Calculated properties

SrY2O4 in Pnma
functional: hybrid DFT (HSE06)
volume per atom: 14.6 Å^3/atom
experiment: volume = 14.58 Å³/atom (diffraction)